We ran LDA on orthorhombic MoN₂W (Pmm2) ((010) in-plane biaxial strain of -1%) and found that its atomic volume is 9.7 Å^3/atom. We ran PET-OMat-S (machine-learned potential) on monoclinic AsGaIn₃Sb₃ (Cm) (uniaxial [100] strain of -1.5%) and found that its atomic volume is 32.7 Å^3/atom. We ran PET-OMat-S (machine-learned potential) on rhombohedral AlGaO₄Zn (R3m) (uniaxial [112̄0] strain of -3%) and found that its atomic volume is 10.6 Å^3/atom. When defect chalcopyrite In₂Se₄Zn ((001) in-plane biaxial strain of -2%) is calculated with PET-OMAD-S (machine-learned potential), the atomic volume is 25.9 Å^3/atom. Experimentally, unstrained In2Se4Zn (I-4) has a volume of 26.60 Å³/atom (diffraction). We ran PBE on monoclinic MgO₄Zn₃ (Cm) and found that its atomic volume is 12.3 Å^3/atom. We ran MEAM (force field) on orthorhombic FeNi₃ (Pmmn) and found that its atomic volume is 11.3 Å^3/atom. Experimentally, FeNi3 (Pm-3m) has a volume of 11.14 Å³/atom (diffraction). We ran rev-vdW-DF2 on trigonal OSTi (P3m1) and found that its atomic volume is 15.2 Å^3/atom. When hexagonal CeCu₂LaSn₂ (P6̄m2) is calculated with PET-OMat-S (machine-learned potential), the atomic volume is 24.2 Å^3/atom. When CsCl-type AlIr is calculated with r2SCAN, the atomic volume is 13.4 Å^3/atom. When tetragonal IOPr (P4/nmm) is calculated with PET-OMat-S (machine-learned potential), the atomic volume is 27.9 Å^3/atom. When it is measured, the volume is 25.49 Å³/atom (diffraction). We ran r2SCAN+D3(BJ) on FeOCl-type BrNZr ((001) in-plane biaxial strain of -0.8%) and found that its atomic volume is 21.3 Å^3/atom. In the lab, unstrained BrNZr (Pmmn) shows a volume of 21.37 Å³/atom (diffraction). When orthorhombic HfO₄Zr (Pban) ((100) in-plane biaxial strain of +2%) is calculated with PET-OMAD-S (machine-learned potential), the atomic volume is 11.3 Å^3/atom. When orthorhombic GeO₃Sn (Amm2) is calculated with LDA, the atomic volume is 13.0 Å^3/atom. When cubic O₆SnSr₂Zr (Fm3̄m) is calculated with SevenNet-0+D3(BJ) (machine-learned potential), the atomic volume is 14.1 Å^3/atom. We ran PBEsol on hexagonal CuFe (P6̄m2) ((101̄0) in-plane biaxial strain of -1%) and found that its atomic volume is 11.1 Å^3/atom. We ran r2SCAN on hexagonal AsFeMn (P6̄2m) and found that its atomic volume is 13.1 Å^3/atom. In experiments on AsFeMn (P-62m), the volume is 13.38 Å³/atom (diffraction).